Within HSE06, the orthorhombic Ag2GeTe3 (010) surface [Cmc2_1, no. 36] (3.8 Å thick film) is found to have an ionization potential of 5.56 eV.
Within PBEsol, a slab model of the (110) surface of AuAg4 (approximately 9 Å thick, {210} in cubic notation) is found to have a work function of 4.33 eV.
Within PBEsol, the (11-20) surface of MnCuGa [P63/mmc] (8.2 Å film) is found to have a surface energy of 1.67 J/m2.
In the lab, PbGa2O4 (P1) shows a volume of 15.07 Å³/atom (diffraction). Within r²SCAN, cubic PbGa2O4 [Fd-3m, no. 227] is found to have a volume of 12.8 Å³/atom.
the tetragonal CuHg2BS4 (100) surface [I-4, no. 82] (13.6 Å thick film) was studied in PBEsol, where its ionization potential equals 5.60 eV.
A nanosheet of α-bismuth telluride (layer number N = 1) was studied in r2SCAN+D3(BJ), where its mean distance to the nearest neighbour equals 3.095 Å, its height between the outermost atoms equals 7.553 Å and its lattice constant a equals 4.371 Å.
Within SevenNet-0 (machine-learned potential), tetragonal Bi2Sb4O8BrCl [I4/mmm, no. 139] is found to have an elastic constant C44 of 6.65 GPa, a Poisson's ratio (Hill average) of 0.343, a longitudinal speed of sound in a polycrystal of 3.539 km/s, a transverse speed of sound in a polycrystal of 1.730 km/s and an elastic Debye temperature of 224.2 K.
Within rMS-RPBEl, Zn_Mg (next to 1 Al, 4 Cu and 8 Mg) in tetragonal Mg2CuAl [P4mm, no. 99] (substitution level 1/16) is found to have a density of states within about 0.4 eV of the Fermi level of 0.339 states/eV per atom.
Within HSE06, tetragonal Au7CuAl2 [I4/mmm, no. 139] (remark: doubtful: it includes the strain energy of another functional's geometry) is found to have a formation energy of -0.18 eV/atom.
Within r²SCAN, hexagonal Y2RuFe3 [P6_3/mmc, no. 194] is found to have a density of states within about 0.4 eV of the Fermi level of 0.710 states/eV per atom, a spin polarisation near the Fermi level of -44.75 % and a largest spin moment on one atom of 2.786 μB.
Within PBEsol, Hf_Y in cubic YRhZn4 [F-43m, no. 216] (substitution level 1/4) is found to have a substitution energy of 1.00 eV.
Within PBEsol, hexagonal Ti2Ir2SiGe [P-6m2, no. 187] is found to have an elastic constant C33 of 372.8 GPa, an elastic constant C44 of 69.54 GPa, a highest zone-centre vibration of the computed cell of 350.7 cm⁻¹, a Poisson's ratio (Hill average) of 0.320, a longitudinal speed of sound in a polycrystal of 5.517 km/s and a transverse speed of sound in a polycrystal of 2.841 km/s.
Within HSE06, the (010) surface of Ba2Cu2BiS5 [C2/m] (8.1 Å film) is found to have a work function of 4.78 eV.
Within PET-MAD-S 1.6 (machine-learned potential), the monoclinic Ba2N2F (010) surface [C2/c, no. 15] (4.1 Å thick film) is found to have a surface energy of 0.58 J/m2.
N_i (q = 0) in tetragonal Mg2TiSn [P4/mmm, no. 123] (supercell size: 32 atoms, reference: pure elements) was studied in MACE-MPA-0 (machine-learned potential), where its formation energy equals -2.47 eV.
Within vdW-DF3-opt2, Nb4AlC3 MAX phase is found to have a density of states within about 0.4 eV of the Fermi level of 0.321 states/eV per atom.
Within PBEsol, Mn_Ni in cubic WNiAl2 [Fm-3m, no. 225] (12.5% Mn substitution) (remark: doubtful) is found to have a net spin moment of the cell of 4.008 μB.
Within r²SCAN, PtPS [P213] is found to have a lattice constant a of 5.843 Å, a density of 8.597 g/cm³, a mean distance to the nearest neighbour of 2.217 Å and a shortest distance between two atoms of 2.133 Å.
Nb_Co (6-fold site) in cubic Hf4Co7Ge6 [Im-3m, no. 229] (substitution level 1/14) was studied in LDA, where its density of states within about 0.4 eV of the Fermi level equals 0.530 states/eV per atom.
V_Mg (q = 0) in hexagonal Mg3Ag3Sn [P6_3/m, no. 176] (supercell of 28 atoms) was studied in PBEsol, where its density of states within about 0.4 eV of the Fermi level equals 0.298 states/eV per atom.
the hexagonal YAuIn (10-10) surface [P-62m, no. 189] (19.8 Å thick film) was studied in r²SCAN, where its work function equals 3.53 eV.
Within optPBE-vdW, the tetragonal TaNb2W3 (110) surface [P4/mmm, no. 123] (9.1 Å thick film) is found to have a work function of 4.78 eV.
V_Ru (q = 0) in rhombohedral KRuO3 [R-3, no. 148] (supercell of 70 atoms) was studied in r²SCAN (remark: doubtful: the cells may differ in a second way, such as a distortion that only some of them made, so their differences needn't come from the stated change), where its density of states within about 0.4 eV of the Fermi level equals 0.385 states/eV per atom.
Te_Cl in tetragonal Rb2GeCl4Br2 [I4/mmm, no. 139] (substitution level 1/16) was studied in HSE06, where its computed widest gap near the Fermi level equals 1.418 eV, its computed gap between filled and empty levels equals 1.418 eV, its net spin moment of the cell equals 1 μB and its largest spin moment on one atom equals 0.470 μB.